Calculated properties

With HSE06, we obtain for O8 W2 Zr1 (space group C2/c) a computed Eg (direct) of 5.09 eV, a mass density of 6.79 g cm⁻³ and an energy above the convex hull of competing phases of 36 meV per atom. In the lab, O8 W2 Zr1 (P213) shows a band gap of 4.0 eV. In the lab, O8 W2 Zr1 (P213) shows a density of 5.072 g/cm³.